GaPS3Se (P1, triclinic) by DFT (PBEsol) → one-third of the trace of the high-frequency dielectric tensor 6.423, directionally averaged long-wavelength refractive index 2.534
MgCd4S2Se3 (R3m), -4.5% uniaxial strain along [0001], other dimensions held by DFT (PBEsol) (remark: doubtful) → one-third of the trace of the high-frequency dielectric tensor 6.671, directionally averaged long-wavelength refractive index 2.583
CdAl$_{4}$O$_{7}$ (No. 15) by r²SCAN+D4 → one-third of the trace of the high-frequency dielectric tensor 2.861, directionally averaged long-wavelength refractive index 1.692
AlPSiS (P3m1) by GAM → one-third of the trace of the high-frequency dielectric tensor 6.614, directionally averaged long-wavelength refractive index 2.572, n$_{e}$ − n$_{o}$ -0.518
scheelite-type barium tungstate by DFT (r2SCAN) → one-third of the trace of the high-frequency dielectric tensor 3.267, directionally averaged long-wavelength refractive index 1.808, n$_{e}$ − n$_{o}$ -0.001 [experimental value: refractive index 1.84]
CaInAlCl$_{6}$ (No. 149) by DFT (PBEsol) → one-third of the trace of the high-frequency dielectric tensor 3.252, directionally averaged long-wavelength refractive index 1.804, n$_{e}$ − n$_{o}$ 0.003
AlHBr (No. 71) by GAM (remark: doubtful: it relaxed to a cell whose proportions differ from the given one's by over 8%) → one-third of the trace of the high-frequency dielectric tensor 3.937, directionally averaged long-wavelength refractive index 1.984
BaCdB$_{2}$O$_{5}$ (No. 5) by AM05 → one-third of the trace of the high-frequency dielectric tensor 3.169, directionally averaged long-wavelength refractive index 1.780
LiAgGa$_{2}$Se$_{4}$ (No. 121), with the lattice vectors of LiAgGa$_{2}$S$_{4}$ by DFT (PBEsol) (remark: doubtful) → one-third of the trace of the high-frequency dielectric tensor 7.519, directionally averaged long-wavelength refractive index 2.742
Rb$_{2}$LiIrI$_{5}$Br (No. 8) by DFT (r2SCAN) → one-third of the trace of the high-frequency dielectric tensor 3.733, directionally averaged long-wavelength refractive index 1.932
KIrSe$_{2}$ (No. 166) by DFT (PBEsol) (remark: doubtful) → one-third of the trace of the high-frequency dielectric tensor 10.81, directionally averaged long-wavelength refractive index 3.287
Bi$_{2}$O$_{2}$Se (bismuth oxyselenide) (No. 71) by DFT (PBEsol) (remark: doubtful) → one-third of the trace of the high-frequency dielectric tensor 10.18, directionally averaged long-wavelength refractive index 3.191 [experimental value: Bi2O2Se (I4/mmm): electronic permittivity 13.3 (single crystal, in the basal plane, infrared reflectivity fit)]
CdZn$_{5}$S$_{4}$Te$_{2}$ (No. 8) by DFT (r2SCAN) (remark: doubtful) → one-third of the trace of the high-frequency dielectric tensor 6.255, directionally averaged long-wavelength refractive index 2.501
Ba2La2Cu2S4TeSe (Amm2) by DFT (PBEsol) (remark: doubtful) → one-third of the trace of the high-frequency dielectric tensor 6.892, directionally averaged long-wavelength refractive index 2.625
CdHgZn$_{2}$S$_{4}$ (No. 160) by DFT (PBEsol) (remark: doubtful) → one-third of the trace of the high-frequency dielectric tensor 7.413, directionally averaged long-wavelength refractive index 2.723
SnGeC2 (Cmmm) by DFT (PBEsol) → one-third of the trace of the high-frequency dielectric tensor 8.708, directionally averaged long-wavelength refractive index 2.951
Sc$_{2}$InGaN$_{4}$ (No. 38) by DFT (PBEsol) → one-third of the trace of the high-frequency dielectric tensor 6.823, directionally averaged long-wavelength refractive index 2.612
MgLa2GeO6 (R-3), +1% uniaxial strain along [11-20] by DFT (r2SCAN) → one-third of the trace of the high-frequency dielectric tensor 4.388, directionally averaged long-wavelength refractive index 2.095
MgBi2O4 (C2/m) by DFT-LDA → one-third of the trace of the high-frequency dielectric tensor 5.227, directionally averaged long-wavelength refractive index 2.286
CsCdHgGaSe$_{4}$ (No. 5) by r²SCAN+D4 → one-third of the trace of the high-frequency dielectric tensor 5.491, directionally averaged long-wavelength refractive index 2.343
LiHg$_{2}$BSe$_{4}$ (No. 82), ε$_{biax}$ = +3% in the (001) plane by DFT (PBEsol) (remark: doubtful) → one-third of the trace of the high-frequency dielectric tensor 10.32, directionally averaged long-wavelength refractive index 3.213
NaAgAl$_{2}$S$_{2}$Te$_{2}$ (No. 5) by DFT (PBEsol) → one-third of the trace of the high-frequency dielectric tensor 6.447, directionally averaged long-wavelength refractive index 2.539
Ba3Br5Cl (Amm2) by r²SCAN+D3(BJ)-ATM → one-third of the trace of the high-frequency dielectric tensor 3.413, directionally averaged long-wavelength refractive index 1.847
cubic double perovskite Ba$_{2}$ScTaO$_{6}$ by DFT (PBEsol) → one-third of the trace of the high-frequency dielectric tensor 5.009, directionally averaged long-wavelength refractive index 2.238, n$_{e}$ − n$_{o}$ 0.000
ordered Sr$_{0.75}$Ca$_{0.25}$S (No. 65) by r²SCAN+D3(BJ)-ATM → one-third of the trace of the high-frequency dielectric tensor 4.380, directionally averaged long-wavelength refractive index 2.093
AuZn$_{2}$AlTe$_{4}$ (No. 121) by DFT (PBEsol) (remark: doubtful: two programs disagree under PBEsol) → one-third of the trace of the high-frequency dielectric tensor 10.76, directionally averaged long-wavelength refractive index 3.280
RbH$_{2}$SI (No. 51) by DFT (r2SCAN) → one-third of the trace of the high-frequency dielectric tensor 2.489, directionally averaged long-wavelength refractive index 1.578
BaAg2SiS4 (I-42m) by DFT (PBEsol) → one-third of the trace of the high-frequency dielectric tensor 6.728, directionally averaged long-wavelength refractive index 2.594
KNa2N9 (C2/m) by DFT (r2SCAN) → one-third of the trace of the high-frequency dielectric tensor 2.265, directionally averaged long-wavelength refractive index 1.505
Ga$_{3}$BP$_{3}$Bi (No. 38) by r²SCAN+D3(BJ) (remark: doubtful) → one-third of the trace of the high-frequency dielectric tensor 11.96, directionally averaged long-wavelength refractive index 3.459
Ca$_{5}$B$_{3}$O$_{9}$F (No. 8), under 6 GPa pressure by DFT (r2SCAN) → one-third of the trace of the high-frequency dielectric tensor 2.837, directionally averaged long-wavelength refractive index 1.684
MgCdZn$_{2}$Te$_{4}$ (No. 160) by DFT (PBEsol) (remark: doubtful) → one-third of the trace of the high-frequency dielectric tensor 8.078, directionally averaged lattice thermal conductivity κ$_{L}$ at 300 K 4.752 W m-1 K-1, lattice thermal conductivity perpendicular to the c axis at 300 K 5.464 W m-1 K-1, lattice thermal conductivity κ$_{L}$ along c at 300 K 3.327 W m-1 K-1, Tr(κ$_{L}$)/3 at 300 K with zero isotopic mass variance 4.867 W m-1 K-1, directionally averaged long-wavelength refractive index 2.842